LiAsF6 (R-3): theory against experiment

Lattice constant a. Calculations give 4.883 Å with r²SCAN, 5.167 Å with GGA-PBE and 5.021 Å with GGA-PBEsol. In the lab it is 5.016 Å (powder XRD).

Highest zone-center phonon (calculated without LO-TO splitting). Calculations give 671 cm⁻¹ with PET-OMAD-S+D3(BJ) (machine-learned potential), 665.4 cm⁻¹ with PET-OMAD-S (machine-learned potential), 642.3 cm⁻¹ with GGA-PBE, 685 cm⁻¹ with r²SCAN, 686 cm⁻¹ with r2SCAN+rVV10, 645.8 cm⁻¹ with WC and 665.3 cm⁻¹ with GGA-PBEsol. Measurements give 712 cm⁻¹ (powder, infrared absorption).

Lattice constant c. Calculations give 13.29 Å with GGA-PBE, 13.04 Å with r²SCAN and 13.14 Å with GGA-PBEsol. In the lab it is 13.028 Å (powder XRD).